ZrSnTe4 (No. 164) by rVV10 → V/N 32.7 Å^3/atom
Ba2PCl (R-3m), +0.8% uniaxial strain along [11-20] by PET-OMat-S (machine-learned potential) → V/N 36.5 Å^3/atom; vs observed: unstrained Ba2PCl (R-3m): volume = 35.15 Å³/atom (diffraction)